Simulation summary

- wolframite-type ScNbO₄: MACE-MPA-0+D3(BJ) (machine-learned potential) average volume per atom 11.8 A^3/atom
- Ta₂W₃Ge (No. 166): r2SCAN meta-GGA average volume per atom 16.7 A^3/atom
- rocksalt ZnSe: HSE06 hybrid DFT average volume per atom 18.9 A^3/atom; vs expt.: ZnSe (F-43m): volume 22.55 Å³/atom (diffraction)
- TaNbV₃Al (No. 160): r2SCAN+D3(BJ) average volume per atom 14.9 A^3/atom
- Al₅P₂As₂Sb (No. 160): DFT-LDA average volume per atom 22.5 A^3/atom
- TiPtNiAl (F-43m): PET-OMat-S (machine-learned potential) average volume per atom 14.2 A^3/atom
- AgGaSTe (No. 24): PET-OMAD-S (machine-learned potential) average volume per atom 25.0 A^3/atom
- Au₈Al (No. 139): r2SCAN+rVV10 average volume per atom 16.9 A^3/atom